DFT results

LDA+U run on orthorhombic MnZrO₂Br₂ (space group Pmm2, #25) finished: magnetic moment per atom = 0.00 μB/atom
HSEsol run on tetragonal VN (space group I4/mmm, #139), keeping the CrN lattice finished: magnetic moment per atom = 0.00 μB/atom
PBE+U run on BiFeVO5 (space group P-1) finished: magnetic moment per atom = 0.50 μB/atom
LDA run on MnMg (space group Pm-3m) (remark: not the ground state) finished: magnetic moment per atom = 1.60 μB/atom
PBEsol run on tetragonal Ce₂RuAlO₆ (space group P4/mmm, #123) finished: magnetic moment per atom = 0.11 μB/atom
HSE06 run on TiCu3O4 (space group P2/m), at 4.5 GPa finished: magnetic moment per atom = 0.12 μB/atom
r2SCAN+rVV10 run on hexagonal CrPCl (space group P6̄m2, #187), at 4 GPa finished: magnetic moment per atom = 0.87 μB/atom
r²SCAN run on trigonal RbVRe₂O₈ (space group P3̄m1, #164) finished: magnetic moment per atom = 0.32 μB/atom
vdW-DF run on BaNiF4 (space group Cmc21), -1.5% uniaxial strain along [100] finished: magnetic moment per atom = 0.33 μB/atom
LDA run on SbVSe4 (space group P-6m2), +1% biaxial strain in the (0001) plane finished: magnetic moment per atom = 0.14 μB/atom
PBE run on orthorhombic WFeCo₂P₂ (space group Pmc2₁, #26), -3% (001) biaxial strain finished: magnetic moment per atom = 0.46 μB/atom
WC run on LiFe6Ga4 (space group R-3m), -4.5% biaxial strain in the (0001) plane finished: magnetic moment per atom = 1.01 μB/atom
r²SCAN run on trigonal Ti₂VSnSe₈ (space group P3̄m1, #164) finished: magnetic moment per atom = 0.09 μB/atom
PBE run on CrOBr, 2D slab, +1.5% in-plane biaxial strain finished: magnetic moment per atom = 1.00 μB/atom
PBE run on monoclinic NaCrS₂ (space group C2/m, #12) finished: magnetic moment per atom = 0.00 μB/atom
PBE run on CrWN2 (space group Imm2) finished: magnetic moment per atom = 0.38 μB/atom
LDA run on tetragonal Ba₃NiP₂O (space group P4/mmm, #123) finished: magnetic moment per atom = 0.00 μB/atom
rev-vdW-DF2 run on trigonal CrSSe (space group P3m1, #156), +0.5% (0001) biaxial strain finished: magnetic moment per atom = 0.71 μB/atom
LDA run on rhombohedral PbMnI₄ (space group R3̄m, #166), -0.5% (0001) biaxial strain finished: magnetic moment per atom = 0.83 μB/atom
HSEsol run on monoclinic AgCrZrS₄ (space group P2/m, #10) finished: magnetic moment per atom = 0.43 μB/atom
PBE run on monoclinic H₄NiO₂Cl₂ (space group C2/m, #12) finished: magnetic moment per atom = 0.22 μB/atom
PBEsol run on L10 NiFe finished: magnetic moment per atom = 1.60 μB/atom; vs measured: Fe0.5Ni0.5 (alloy, Fm-3m): saturation moment per atom = 1.65 μB (magnetisation)
PBE+U run on AgCu2CrO4 (space group C2/c) finished: magnetic moment per atom = 0.12 μB/atom
PBEsol run on AgCo (space group R-3m) finished: magnetic moment per atom = 0.87 μB/atom